First-principles data

When Ti2Ru7 (Fmmm) (+1.5% uniaxial strain along [001]) is calculated with HSE, the volume is 14.4 Å³ per atom.
We ran optB88-vdW on PF5 (phosphorus pentafluoride) (P4/n) and found that its volume is 11.8 Å³ per atom.
When AuGaTe2 (I4/mcm) is calculated with PET-MAD-S 1.6 (machine-learned potential) (remark: doubtful: it relaxed to a cell whose proportions differ from the given one's by over 8%), the volume is 25.4 Å³ per atom.
When RhSn2 (Cmce) (-1% uniaxial strain along [100]) is calculated with HSE, the volume is 20.1 Å³ per atom. In the lab, unstrained RhSn2 (I4/mcm) shows a volume of 19.37 Å³/atom (diffraction).
We ran EAM (force field) on TiTa3Co7Cu (P3m1) and found that its volume is 13.1 Å³ per atom.
When Co4CuAg (P4/mmm) is calculated with PET-OMat-S (machine-learned potential), the volume is 12.2 Å³ per atom.
When ZrCuAl (Imma) is calculated with HISS, the volume is 16.4 Å³ per atom.
We ran GGA-PBEsol on Ta4Pd3Au (Pm) (+1% biaxial strain in the (100) plane) and found that its volume is 16.6 Å³ per atom.
We ran SevenNet-0 (machine-learned potential) on tetragonal strontium stannate (I4/mcm) (+1.5% biaxial strain in the (001) plane) and found that its volume is 14.0 Å³ per atom. When unstrained SrSnO3 (Pnma) is measured, the volume is 13.13 Å³/atom (diffraction).
When HfNbCoSi2 (C2/m) (-1.5% biaxial strain in the (010) plane) is calculated with r²SCAN, the volume is 14.5 Å³ per atom.
When zincblende magnesium telluride is calculated with r²SCAN, the volume is 33.8 Å³ per atom. Measurements on MgTe (P63mc) find a volume of 32.42 Å³/atom (diffraction).
When Cu2CdSnSeTe3 (Cm) is calculated with GGA-PBEsol, the volume is 28.1 Å³ per atom.
When Cd2Ge3 (C2/m) is calculated with optB86b-vdW, the volume is 21.2 Å³ per atom.
We ran HSE on β-magnesium pyrovanadate and found that its volume is 12.2 Å³ per atom. In the lab, it shows a volume of 12.13 Å³/atom (diffraction).
When Pd3SeS5 (R3) (+2% biaxial strain in the (0001) plane) is calculated with r²SCAN+D3(BJ), the volume is 17.9 Å³ per atom.
When InCuO (Cmme) is calculated with GGA-PBEsol, the volume is 17.0 Å³ per atom.
We ran PET-OMat-S (machine-learned potential) on eta-TiNi3 and found that its volume is 11.7 Å³ per atom. In experiments on TiNi3 (P63/mmc), the volume is 11.67 Å³/atom (diffraction).
When CH4N2S (Pmc21) (at 2 GPa) is calculated with r²SCAN+D3(BJ), the volume is 9.3 Å³ per atom.
When BaCu3O4 (Cmmm) (-1.5% uniaxial strain along [100]) is calculated with r²SCAN (remark: doubtful: the cells may be in different spin or electronic states, so their differences needn't come from the stated change), the volume is 14.9 Å³ per atom. Measurements on unstrained BaCu3O4 (Cmmm) find a volume of 14.80 Å³/atom (diffraction).
We ran r²SCAN on ordered Hf1.5Ti0.5Pt3 (Amm2) (+1% biaxial strain in the (001) plane) and found that its volume is 17.3 Å³ per atom.
When InHf5N4 (C2/m) is calculated with r²SCAN, the volume is 14.1 Å³ per atom.
When Ge5Si4C (Imm2) (-0.5% biaxial strain in the (001) plane) is calculated with GFN1-xTB (tight binding), the volume is 20.1 Å³ per atom.
We ran SevenNet-0 (machine-learned potential) on Ti3VO8 (Immm) (-0.75% biaxial strain in the (100) plane) and found that its volume is 10.5 Å³ per atom.
We ran MACE-MPA-0 (machine-learned potential) on NiGaSi2O6 (R3) (R3 order with 100% unlike pairs) and found that its volume is 9.0 Å³ per atom.